Calculated properties

formula & symmetry & case & functional & remark & result & experimental value \\
\hline
ceria (ceric oxide) & Fm-3m & - & PBE & - & calculated lowest direct bandgap 1.940 eV & smallest direct gap = 3.37 eV (fluorite, powder, diffuse reflectance) \\
SnPbPAs & R3m & on the lattice of PbSnPSb & PBE+D3(BJ) & without LO-TO splitting & maximum zone-center phonon frequency (no LO-TO splitting) 344 cm^-1 & - \\
Ta₂O₅ (ditantalum pentoxide) & Pmm2 & -0.5% uniaxial strain along [001] & PET-OMat-S (machine-learned potential) & - & V/N 12.8 Å³/atom & unstrained Ta2O5 (Pmmm): volume = 12.73 Å³/atom (diffraction) \\
Zn₃Na₂GeAs₄ & C222 & - & PET-OMat-S (machine-learned potential) & - & formation enthalpy -0.22 eV/atom & - \\
ZrHfSr₂O₆ & P4/mmm & - & LDA & - & formation enthalpy -3.88 eV/atom & - \\
AuBi3 & P4/mmm & at 3 GPa & PBEsol & - & calculated band gap 0.00 eV & - \\
Mn5CuSe6 & R-3 & - & PW91 & not the ground state & calculated band gap 0.00 eV & - \\
β-trisilicon tetranitride & - & +0.8% uniaxial strain along [0001] & PBE & - & average Poisson strain -0.143 % & - \\
HgCdAsF & P-6m2 & - & PBE+D3(BJ) & - & formation enthalpy -0.62 eV/atom & - \\
Pd3Ag3Sn2 & Pm & - & PBEsol & - & formation enthalpy -0.07 eV/atom & - \\
Al₂InSc₂N₅ & C2/m & +1% biaxial strain in the (010) plane & PET-OMat-S (machine-learned potential) & - & V/N 10.8 Å³/atom & - \\
TiZr₂Ba₃O₉ & P4/mmm & +1% uniaxial strain along [110] & r²SCAN & - & E_strain 0.972 meV per atom; tension-positive uniaxial stress 2.536 GPa & - \\
Ti₂WNbO₈ & Pm & -1% biaxial strain in the (001) plane & r²SCAN & - & V/N 10.9 Å³/atom & - \\
CaEu₂O₃ & C2/c & - & PBE+U & - & formation enthalpy -3.12 eV/atom & - \\
Ga₄ZnCdO₈ & F-43m & at 20 GPa & PBEsol & - & V/N 10.0 Å³/atom & - \\
ZnCdMg₄O₆ & P2/m & at 4 GPa & PBEsol & - & unit-cell edge length a 5.243 Å; unit-cell parameter b 3.019 Å; unit-cell edge length c 7.451 Å; theoretical density 5.224 g cm⁻³; average nearest-neighbor distance 2.100 Å; minimum first-shell distance around Zn 2.166 Å & - \\
1T-SnSSe & - & +1.5% biaxial strain in the (0001) plane & PBE+D3(BJ) & without LO-TO splitting & maximum zone-center phonon frequency (no LO-TO splitting) 296 cm^-1 & - \\
AlN & P63/mmc & - & PBE & - & minimum optical phonon frequency ω_min at the Γ point (imaginary modes negative) 183.1 cm^-1; average ε∞ 5.325; direction-averaged n(0) 2.308; signed birefringence (nε − nω) 0.041 & AlN (P63mc): electronic permittivity = 4.6; AlN (wurtzite, P63mc): refractive index = 2.15 (300 K, infrared) \\
Sn₂CGe & R3m & -1% biaxial strain in the (10-10) plane & LDA & - & density of states within about 0.2 eV of the Fermi energy 0.162 states/eV per atom; Fermi velocity averaged over the Fermi surface 4.227 10⁵ m/s; E_strain 1.905 meV per atom; half-trace of the in-plane stress tensor (compression negative) -1.458 GPa & - \\
cubic double perovskite barium yttrium niobate & - & +1.5% uniaxial strain along [111] & PW91 & doubtful & CBM effective mass 0.68 mₑ & - \\
Zn₄Cd₃MgO₈ & P3m1 & +2% biaxial strain in the (0001) plane & PBEsol & - & reciprocal of the direction-averaged inverse hole effective mass 0.288 mₑ; E_strain 4.657 meV per atom; half-trace of the in-plane stress tensor (compression negative) 2.841 GPa & - \\
cubic trilithium bismuthide & Fm-3m & +2.4% biaxial strain in the (001) plane, other dimensions held & PBE & without LO-TO splitting & maximum zone-center phonon frequency (no LO-TO splitting) 307 cm^-1 & - \\
SnBaCs₂I₆ & P4/m & - & PBE+D3(BJ) & doubtful: it includes the strain energy of another functional's geometry & formation enthalpy -1.59 eV/atom & - \\
Sn₂Cr₃O₉ & Cc & - & r²SCAN & - & magnetic moment per atom 0.29 μ_B/atom & - \\
Cu3Au-type Au₃Pd & - & - & r²SCAN & - & V/N 17.1 Å³/atom & - \\
ordered Mg₀.₃₇₅Zn₀.₆₂₅O & Pm & Pm order with 46% unlike pairs & optB88-vdW & - & V/N 12.2 Å³/atom & - \\
NiSO₄ (nickelous sulfate) & Cmcm & - & rSCAN & - & magnetic moment per atom 0.33 μ_B/atom & - \\
ZrWN & P3m1 & - & SevenNet-0 (machine-learned potential) & - & minimum optical phonon frequency ω_min at the Γ point (imaginary modes negative) 99.37 cm^-1 & - \\
IrW & P4/nmm & - & PBEsol & - & V/N 14.9 Å³/atom & IrW (Pmma): volume = 14.78 Å³/atom (diffraction) \\
pyrochlore lutetium hafnate & - & - & r²SCAN & - & formation enthalpy -3.77 eV/atom & - \\
In3GaSe4 & P3m1 & +2% uniaxial strain along [11-20] & PBE+D3 & doubtful: the gap is so narrow that the bands may be inverted & reciprocal of the direction-averaged inverse hole effective mass 0.087 mₑ & - \\
Mg₂CaAs₂ & P-3m1 & - & PBE0@PBE & - & calculated band gap 2.63 eV & - \\